When Cr2IrAu5 (space group I4/mmm) is calculated with MACE-MPA-0 (machine-learned potential), the incompressibility is 158 GPa.
When BaBrKSe (space group P4/mmm) is calculated with PET-OMAD-S (machine-learned potential), the incompressibility is 25 GPa.
We ran DFT (PBEsol) on Ag2In4Sc (space group P4/mmm) and found that its incompressibility is 75 GPa.
In the lab, Ta0.6W0.4 (alloy, Im-3m) shows a bulk modulus of 237.9 GPa (298 K, ultrasonic pulse superposition). We ran HISS on Ta3W2 (space group C2/m) and found that its incompressibility is 253 GPa.
We ran DFT (PBEsol) on Mg5P4Sr (space group P-3m1) and found that its incompressibility is 61 GPa.
When Pb2SSe2Sn2Te (space group Pm) is calculated with DFT (PBEsol), the incompressibility is 39 GPa.
We ran DFT (PBEsol) on BaPbSSe (space group R3m) and found that its incompressibility is 49 GPa.
When Cu2Ga6Ti3Zn (space group C2/m) is calculated with PET-OMat-S (machine-learned potential), the incompressibility is 107 GPa.
When Ag3BaY2 (space group P4/mmm) is calculated with DFT (PBEsol), the incompressibility is 53 GPa.
We ran DFT (PBEsol) on FeV2 (space group Fddd) and found that its incompressibility is 229 GPa.
When ordered Mg0.25Cd0.25Zn0.5 (space group Cmmm) is calculated with MACE-MPA-0 (machine-learned potential), the incompressibility is 44 GPa.
When Bi4Sb2Se3 (space group P-3m1) is calculated with PET-MAD-S 1.6+D3(BJ) (machine-learned potential), the incompressibility is 45 GPa.
We ran DFT (r2SCAN) on C2Co4CuFeSc2 (space group I4/mmm) and found that its incompressibility is 216 GPa.
We ran GFN1-xTB (tight binding) on NbS8SnWZr (space group P-1) and found that its incompressibility is 31 GPa.
When AgHf (space group P4/nmm) is calculated with DFT (PBEsol), the incompressibility is 133 GPa.
When Au2BrK3 (space group P4/mmm) is calculated with MACE-MPA-0 (machine-learned potential), the incompressibility is 14 GPa.
We ran PET-MAD-S 1.6 (machine-learned potential) on In2Ga3As4Sb (space group I-4m2) and found that its incompressibility is 56 GPa.
When CdPb4Te5 (space group I4/mmm) is calculated with PET-OMat-S (machine-learned potential), the incompressibility is 39 GPa.
When IrSbTe (space group Pca21) is calculated with PET-MAD-S 1.6 (machine-learned potential), the incompressibility is 111 GPa.
When Pb2SSe (space group R-3m) is calculated with DFT (PBEsol), the incompressibility is 57 GPa.
When C2FHf3 (space group P-3m1) is calculated with DFT (PBEsol), the incompressibility is 154 GPa.
When BaCa3Mg6Sr2 (space group C2/m) is calculated with DFT (PBEsol), the incompressibility is 22 GPa.
We ran DFT (PBEsol) on Bi2O6ZnZr (space group R3) and found that its incompressibility is 99 GPa.
When C5Si3Zr2 (space group Imm2) is calculated with DFT (PBEsol), the incompressibility is 198 GPa.
We ran DFT (PBEsol) on AlCl6Cs2Li (space group Fm-3m) and found that its incompressibility is 25 GPa.
We ran PET-OMAD-S (machine-learned potential) on ordered Hf0.5Zr0.5Si (space group Amm2) and found that its incompressibility is 139 GPa.
We ran rVV10 on Sb2Te5 (space group C2/m) and found that its incompressibility is 16 GPa.
When Au2CdGeS2Se2 (space group P1) is calculated with DFT (PBEsol), the incompressibility is 26 GPa.
We ran hybrid DFT (HSE06) on Sr2PtAgN (space group P4/mmm) and found that its incompressibility is 65 GPa.
We ran DFT (PBEsol) on RbCu3TeSe (space group P3m1) and found that its incompressibility is 18 GPa.
We ran DFT (PBEsol) on In2BiSbS4 (space group P2/m) and found that its incompressibility is 47 GPa.
When Ag3AuTa4Zr4 (space group I4mm) is calculated with EAM (force field) (remark: doubtful: it relaxed to a cell whose proportions differ from the given one's by over 8%), the incompressibility is 133 GPa.